Relaxed structures from a DFT study of F on C's site in SiC (F-43m)

They can include metastable forms, forms that only their symmetry keeps from distorting, and reference structures, such as a clean host or a free molecule. Many lattices were held, and may come from another functional.

A supercell with the defect (31 C, 1 F and 32 Si atoms, charge +2, net moment 1 μB), relaxed in r2SCAN:
64
Lattice="0 8.7081 0 -8.7081 0 0 0 0 8.7081" pbc="T T T"
Si -2.191 2.177 0
Si -6.532 6.517 0
F -7.462 1.246 0.931
C -3.266 1.088 1.089
C -5.442 3.266 1.092
C -1.097 3.273 1.075
C -7.621 5.442 1.089
C -3.268 5.441 1.087
C -5.436 7.612 1.075
C -1.094 7.615 1.102
Si -2.191 0 2.176
Si -4.345 2.18 2.174
Si -6.529 4.364 2.174
Si -2.194 4.37 2.189
Si -4.339 6.514 2.189
Si 0 6.518 2.176
Si -0.192 2.371 2.368
Si -6.338 8.517 2.368
C -5.436 1.102 3.273
C -1.094 1.075 3.27
C -7.607 3.273 3.273
C -3.271 3.265 3.265
C -5.443 5.438 3.265
C -1.089 5.446 3.265
C -7.634 7.615 3.269
C -3.263 7.62 3.265
Si 0 0 4.366
Si -6.532 2.177 4.367
Si -2.194 2.191 4.37
Si -4.356 4.353 4.357
Si -0.014 4.37 4.37
Si -6.518 6.515 4.37
Si -2.179 6.53 4.355
Si -4.339 8.695 4.37
C -7.621 1.088 5.442
C -3.268 1.09 5.444
C -5.444 3.264 5.441
C -1.089 3.265 5.447
C -7.619 5.441 5.444
C -3.267 5.442 5.443
C -5.443 7.619 5.447
C -1.089 7.62 5.438
Si -6.529 0.003 6.521
Si -8.706 2.18 6.521
Si -4.347 2.187 6.523
Si -6.522 4.361 6.523
Si -2.181 4.353 6.531
Si -4.356 6.528 6.531
Si -0.014 6.514 6.515
Si -2.194 8.695 6.515
C -5.442 1.084 7.618
C -1.097 1.102 7.612
C -7.625 3.266 7.618
C -3.265 3.264 7.62
C -5.444 5.444 7.62
C -1.089 5.438 7.619
C -7.607 7.612 7.612
C -3.271 7.619 7.619
Si -0.192 8.517 8.514
Si -6.414 2.295 8.59
Si -4.345 0.003 8.705
Si -8.706 4.364 8.705
Si -4.347 4.361 8.698
Si -2.194 6.515 8.693

A supercell with the defect (107 C, 1 F and 108 Si atoms, charge +2, net moment 1 μB), relaxed in r2SCAN:
216
Lattice="0 13.0622 0 -13.0622 0 0 0 0 13.0622" pbc="T T T"
Si -2.197 2.177 0
Si -10.885 10.865 0
F -11.799 1.265 0.913
C -7.617 1.089 1.088
C -3.267 1.088 1.089
C -9.792 3.27 1.09
C -5.443 3.267 1.088
C -1.098 3.275 1.076
C -11.974 5.445 1.088
C -7.616 5.446 1.09
C -3.271 5.449 1.085
C -9.796 7.62 1.088
C -5.443 7.619 1.088
C -1.089 7.62 1.088
C -11.974 9.795 1.089
C -7.614 9.791 1.085
C -3.27 9.792 1.091
C -9.787 11.965 1.076
C -5.443 11.973 1.088
C -1.095 11.967 1.102
Si -2.198 0 2.177
Si -8.689 2.181 2.173
Si -4.362 2.18 2.179
Si -10.881 4.373 2.173
Si -6.528 4.357 2.178
Si -2.204 4.381 2.189
Si -8.705 6.534 2.178
Si -4.359 6.536 2.18
Si -0.002 6.538 2.179
Si -10.882 8.7 2.179
Si -6.526 8.703 2.18
Si -2.179 8.704 2.179
Si -8.681 10.858 2.19
Si -4.358 10.883 2.179
Si 0 10.864 2.177
Si -6.524 13.061 2.179
Si -0.194 2.373 2.371
Si -10.688 12.868 2.372
C -9.787 1.101 3.275
C -5.443 1.089 3.266
C -1.095 1.075 3.272
C -11.961 3.275 3.275
C -7.621 3.265 3.265
C -3.271 3.268 3.267
C -9.797 5.442 3.265
C -5.444 5.444 3.266
C -1.09 5.448 3.267
C -11.974 7.62 3.266
C -7.618 7.619 3.266
C -3.267 7.621 3.266
C -9.795 9.791 3.267
C -5.442 9.795 3.266
C -1.088 9.797 3.265
C -11.987 11.967 3.273
C -7.615 11.972 3.268
C -3.265 11.974 3.265
Si 0 0 4.375
Si -10.885 2.177 4.375
Si -6.527 2.18 4.356
Si -2.203 2.192 4.38
Si -8.707 4.356 4.355
Si -4.361 4.36 4.36
Si -0.012 4.381 4.381
Si -10.883 6.535 4.356
Si -6.53 6.532 4.357
Si -2.183 6.538 4.36
Si -8.702 8.701 4.36
Si -4.355 8.708 4.357
Si -0.002 8.704 4.356
Si -10.87 10.859 4.38
Si -6.524 10.879 4.36
Si -2.178 10.884 4.355
Si -8.681 13.05 4.381
Si -4.358 13.061 4.356
C -11.974 1.088 5.444
C -7.614 1.092 5.448
C -3.27 1.086 5.447
C -9.797 3.265 5.442
C -5.444 3.266 5.444
C -1.09 3.268 5.448
C -11.97 5.449 5.448
C -7.621 5.442 5.442
C -3.267 5.444 5.444
C -9.796 7.618 5.444
C -5.443 7.62 5.443
C -1.089 7.621 5.444
C -11.977 9.792 5.447
C -7.618 9.796 5.444
C -3.265 9.797 5.442
C -9.795 11.972 5.448
C -5.442 11.973 5.444
C -1.088 11.974 5.442
Si -8.706 2.18 6.535
Si -4.359 2.181 6.536
Si -0.002 2.18 6.539
Si -10.883 4.357 6.535
Si -6.531 4.357 6.532
Si -2.183 4.36 6.538
Si -8.705 6.531 6.532
Si -4.356 6.533 6.533
Si -0.003 6.536 6.536
Si -10.881 8.703 6.536
Si -6.529 8.706 6.533
Si -2.18 8.708 6.532
Si -8.702 10.879 6.538
Si -4.355 10.883 6.532
Si -0.002 10.883 6.535
Si -10.882 13.06 6.539
Si -6.526 13.06 6.536
Si -2.179 13.061 6.535
C -9.796 1.089 7.62
C -5.443 1.089 7.62
C -1.089 1.089 7.62
C -11.973 3.267 7.62
C -7.619 3.266 7.619
C -3.267 3.266 7.621
C -9.796 5.443 7.619
C -5.443 5.443 7.62
C -1.089 5.444 7.621
C -11.973 7.619 7.62
C -7.619 7.62 7.62
C -3.266 7.62 7.62
C -9.796 9.796 7.621
C -5.443 9.796 7.62
C -1.089 9.795 7.619
C -11.974 11.973 7.62
C -7.618 11.973 7.621
C -3.267 11.973 7.619
Si -8.705 -0.001 8.705
Si -10.882 2.181 8.702
Si -6.528 2.18 8.705
Si -2.179 2.18 8.704
Si -8.703 4.359 8.703
Si -4.355 4.357 8.708
Si -0.001 4.357 8.705
Si -10.882 6.534 8.705
Si -6.53 6.533 8.707
Si -2.18 6.532 8.708
Si -8.705 8.707 8.708
Si -4.356 8.706 8.706
Si -0.003 8.703 8.703
Si -10.883 10.884 8.704
Si -6.53 10.883 8.708
Si -2.183 10.88 8.701
Si -4.359 13.06 8.703
Si -0.002 13.061 8.701
C -11.974 1.089 9.794
C -7.616 1.087 9.793
C -3.271 1.092 9.791
C -9.795 3.267 9.793
C -5.442 3.266 9.796
C -1.088 3.265 9.798
C -11.975 5.446 9.793
C -7.619 5.444 9.796
C -3.265 5.442 9.798
C -9.796 7.62 9.796
C -5.443 7.62 9.796
C -1.089 7.619 9.795
C -11.97 9.791 9.791
C -7.621 9.797 9.798
C -3.267 9.796 9.796
C -9.797 11.975 9.798
C -5.444 11.973 9.796
C -1.09 11.972 9.792
Si -10.881 0.004 10.866
Si -6.528 -0.001 10.882
Si -13.058 2.181 10.866
Si -8.688 2.187 10.865
Si -4.358 2.18 10.883
Si -10.875 4.375 10.865
Si -6.526 4.359 10.88
Si -2.178 4.356 10.884
Si -8.703 6.536 10.88
Si -4.355 6.531 10.882
Si -0.001 6.534 10.882
Si -10.883 8.704 10.883
Si -6.531 8.707 10.882
Si -2.183 8.701 10.879
Si -8.707 10.884 10.884
Si -4.361 10.879 10.879
Si -0.013 10.858 10.858
Si -2.204 13.05 10.858
C -9.792 1.087 11.969
C -5.443 1.089 11.973
C -1.098 1.101 11.964
C -11.975 3.271 11.969
C -7.616 3.267 11.972
C -3.265 3.265 11.974
C -9.795 5.446 11.972
C -5.442 5.443 11.973
C -1.088 5.442 11.974
C -11.973 7.62 11.973
C -7.619 7.62 11.973
C -3.267 7.619 11.973
C -9.797 9.797 11.974
C -5.444 9.796 11.973
C -1.09 9.792 11.972
C -11.961 11.965 11.964
C -7.621 11.975 11.974
C -3.271 11.972 11.972
Si -10.761 2.302 12.937
Si -0.194 12.868 12.866
Si -2.203 10.859 13.047
Si -8.689 0.004 13.058
Si -6.525 2.181 13.059
Si -13.058 4.373 13.058
Si -8.688 4.374 13.052
Si -4.358 4.357 13.06
Si -10.882 6.538 13.059
Si -6.528 6.534 13.059
Si -2.179 6.535 13.06
Si -8.706 8.704 13.06
Si -4.359 8.703 13.058
Si -0.002 8.7 13.059
Si -6.527 10.884 13.06
Si -4.362 13.06 13.059

A supercell with the defect (31 C, 1 F and 32 Si atoms, charge +2, net moment 1 μB), relaxed in HSE06 with r2SCAN's correction to the forces for the k-mesh:
64
Lattice="0 8.6873 0 -8.6873 0 0 0 0 8.6873" pbc="T T T"
F -7.457 1.229 0.94
C -3.258 1.086 1.086
C -5.429 3.258 1.091
C -1.093 3.265 1.072
C -7.602 5.43 1.086
C -3.259 5.428 1.084
C -5.422 7.594 1.072
C -1.089 7.598 1.099
Si -2.182 0.003 2.169
Si -4.331 2.177 2.168
Si -6.51 4.356 2.168
Si -2.186 4.361 2.182
Si -8.685 6.505 2.169
Si -4.326 6.501 2.182
Si -0.187 2.368 2.359
Si -6.32 8.5 2.359
C -5.422 1.1 3.265
C -1.089 1.073 3.261
C -7.587 3.265 3.265
C -3.261 3.258 3.258
C -5.429 5.426 3.258
C -1.085 5.433 3.257
C -7.614 7.598 3.261
C -3.254 7.602 3.257
Si -4.342 4.345 4.345
Si -2.171 6.517 4.343
Si -8.685 0.002 4.354
Si -6.513 2.174 4.356
Si -2.186 2.188 4.357
Si -0.01 4.361 4.358
Si -6.499 6.502 4.357
Si -4.326 8.677 4.358
C -7.602 1.086 5.429
C -3.259 1.088 5.431
C -5.43 3.257 5.428
C -1.086 3.258 5.433
C -7.6 5.428 5.431
C -3.258 5.43 5.43
C -5.429 7.602 5.433
C -1.085 7.602 5.426
Si -6.51 0.004 6.503
Si -8.683 2.177 6.503
Si -4.335 2.184 6.507
Si -2.173 4.345 6.514
Si -6.504 4.353 6.507
Si -4.342 6.514 6.514
Si -0.01 6.501 6.498
Si -2.186 8.677 6.498
C -5.429 1.081 7.601
C -1.093 1.1 7.594
C -7.607 3.258 7.601
C -3.257 3.257 7.602
C -5.43 5.431 7.602
C -1.086 5.426 7.601
C -7.587 7.594 7.594
C -3.261 7.602 7.601
Si -0.187 8.5 8.492
Si -6.397 2.291 8.568
Si -4.331 0.004 8.682
Si -2.184 2.174 8.685
Si -8.683 4.356 8.682
Si -4.335 4.352 8.675
Si -6.513 6.504 8.685
Si -2.185 6.502 8.671

A supercell with the defect (31 C, 1 F and 32 Si atoms, charge +2, net moment 1 μB), relaxed in PBEsol with r2SCAN's correction to the forces for the k-mesh:
64
Lattice="0 8.7165 0 -8.7165 0 0 0 0 8.7165" pbc="T T T"
F -7.517 1.197 0.979
C -3.268 1.09 1.089
C -5.447 3.269 1.098
C -1.097 3.277 1.074
C -7.627 5.448 1.089
C -3.27 5.447 1.088
C -5.44 7.62 1.074
C -1.092 7.624 1.104
Si -2.19 0.002 2.177
Si -4.344 2.184 2.176
Si -6.532 4.372 2.176
Si -2.192 4.375 2.19
Si -8.714 6.527 2.177
Si -4.341 6.525 2.19
Si -0.178 2.367 2.358
Si -6.35 8.538 2.357
C -5.44 1.105 3.276
C -1.093 1.075 3.272
C -7.612 3.277 3.276
C -3.272 3.269 3.268
C -5.447 5.445 3.268
C -1.089 5.451 3.268
C -7.641 7.624 3.272
C -3.265 7.628 3.268
Si -8.714 0.002 4.369
Si -6.534 2.182 4.37
Si -2.191 2.196 4.37
Si -4.356 4.361 4.359
Si -0.011 4.375 4.371
Si -6.521 6.526 4.37
Si -2.178 6.539 4.357
Si -4.341 8.706 4.371
C -7.627 1.09 5.447
C -3.27 1.091 5.449
C -5.448 3.268 5.446
C -7.626 5.447 5.449
C -3.268 5.448 5.448
C -1.089 7.628 5.444
C -1.089 3.269 5.451
C -5.447 7.627 5.451
Si -6.532 0.003 6.523
Si -8.713 2.184 6.523
Si -4.348 2.193 6.528
Si -6.524 4.368 6.528
Si -2.18 4.361 6.535
Si -4.356 6.537 6.535
Si -0.011 6.525 6.521
Si -2.192 8.706 6.521
C -5.447 1.081 7.626
C -1.097 1.105 7.619
C -7.636 3.269 7.626
C -3.267 3.268 7.627
C -5.448 5.449 7.627
C -1.089 5.445 7.626
C -7.612 7.62 7.619
C -3.271 7.627 7.626
Si -0.178 8.539 8.53
Si -6.408 2.308 8.587
Si -4.344 0.003 8.712
Si -2.191 2.182 8.714
Si -8.713 4.372 8.712
Si -4.348 4.368 8.703
Si -6.534 6.526 8.714
Si -2.191 6.526 8.7
